DFT results

SbAlO3 [P4mm], under 2 GPa pressure by rev-vdW-DF2 => mean atomic volume 11.3 Å³/atom
cubic scandium nitride, +1% (111) biaxial strain by DFT (PBE) => mean atomic volume 11.7 Å³/atom; vs expt.: unstrained ScN (Fm-3m): volume 11.39 Å³/atom (diffraction)
gallium nitride, [11-20] axis strained uniaxially by -0.5% by DFT (PBE) => mean atomic volume 11.7 Å³/atom; vs expt.: unstrained GaN (P63mc): volume 11.52 Å³/atom (diffraction)
GeSi2C2Sn [Cm], -1.5% biaxial strain in the (100) plane by PET-OMat-S (machine-learned potential) => mean atomic volume 15.0 Å³/atom
Au2PbHfO4 [P-3m1] by MACE-MPA-0 (machine-learned potential) => mean atomic volume 16.1 Å³/atom
vanadium nitride [P4/nmm] by rSCAN => mean atomic volume 8.6 Å³/atom; vs expt.: VN (Fm-3m): volume 8.79 Å³/atom (diffraction)
YInSc2O6 [R32] by PET-OMat-S (machine-learned potential) => mean atomic volume 12.8 Å³/atom
Fe2Co2Ni [C2/m], under 10 GPa pressure by DFT (PBE) => mean atomic volume 10.7 Å³/atom
gamma-CuTi-type TiAg by MACE-MPA-0 (machine-learned potential) => mean atomic volume 17.3 Å³/atom; vs expt.: TiAg (P4/mmm): volume 17.17 Å³/atom (diffraction)
rock-salt rubidium iodide [Fm-3m] by DFT (PBE) => mean atomic volume 52.6 Å³/atom; vs expt.: volume 49.21 Å³/atom (diffraction)
MoGa7 [Fm-3m] by DFT (PBE) => mean atomic volume 16.9 Å³/atom
Ga3Al2InN3P3 [P31m] by DFT (PBEsol) => mean atomic volume 15.8 Å³/atom